Simulation summary

With SevenNet-0 (machine-learned potential), we obtain for LaSF in R$\bar{3}$m a cell volume per atom of 23 Å3/atom. When LaSF (P4/nmm) is measured, the volume is 18.96 Å³/atom (diffraction).
With GGA-PBEsol, we obtain for ordered Na$_{0.5}$K$_{0.5}$Se$_{0.5}$S$_{0.5}$ in P3m1 a lowest Γ-point phonon frequency excluding acoustic modes (imaginary reported as negative) of 41.35 1/cm, a direction-averaged optical dielectric constant of 4.745 and an orientationally averaged refractive index in the long-wavelength limit of 2.178.
With HSE06+D3, we obtain for Te$_{2}$Se in P6$_{3}$mc a cell length a of 4.040 Å, a length of lattice vector c of 12.67 Å, a crystallographic density D$_{x}$ of 6.199 g cm⁻³, an average distance from each atom to its closest neighbor of 2.873 Å, a shortest bond length from Te to its first coordination sphere of 2.822 Å and a distance from tellurium to the furthest atom in its first coordination sphere of 2.977 Å.
With BLYP, we obtain for VSe in P6$_{3}$/mmc (remark: not the ground state) a lowest Γ-point phonon frequency excluding acoustic modes (imaginary reported as negative) of 121.9 1/cm.
Calculations on CoIrTiGe in I$\bar{4}$m2 with HSE06 yield a lowest Γ-point phonon frequency excluding acoustic modes (imaginary reported as negative) of 129.6 1/cm.
With r²SCAN+D3(BJ), we obtain for AlTi$_{2}$N in P6$_{3}$/mmc (-1% (0001) biaxial strain) an electronic density of states near the Fermi level (within about 0.2 eV) of 0.441 states/eV per atom, an E(ε) − E(0) of 3.079 meV atom⁻¹ and a mean in-plane normal stress in the tension-positive convention of -3.869 GPa.
With HSE06, we obtain for ordered Ga$_{0.75}$Al$_{0.25}$As$_{0.5}$Sb$_{0.5}$ in Pmm2 (+1.6% (100) biaxial strain) a calculated lowest direct bandgap of 0.560 eV, an E(ε) − E(0) of 5.519 meV atom⁻¹ and a mean in-plane normal stress in the tension-positive convention of 2.092 GPa.
Calculations on ordered Cd$_{0.25}$Hg$_{0.25}$Zn$_{0.5}$Se in I$\bar{4}$ with Stillinger-Weber (force field) yield a cell volume per atom of 25 Å3/atom.
Calculations on Ta$_{2}$C in R$\bar{3}$m with v2-sregTM yield an electronic density of states near the Fermi level (within about 0.2 eV) of 0.617 states/eV per atom and an average Fermi velocity of 3.704 10⁵ m/s.
With r²SCAN, we obtain for Lu$_{6}$As$_{2}$PSb$_{3}$ in C2/m a lowest Γ-point phonon frequency excluding acoustic modes (imaginary reported as negative) of 69.28 1/cm.
Calculations on NiV$_{5}$ in Cmmm with LDA yield a cell volume per atom of 12 Å3/atom.
With r²SCAN+D4, we obtain for Na$_{3}$TeF in Pm$\bar{3}$m (uniaxial [111] strain of +3.6%) a cell volume per atom of 21 Å3/atom.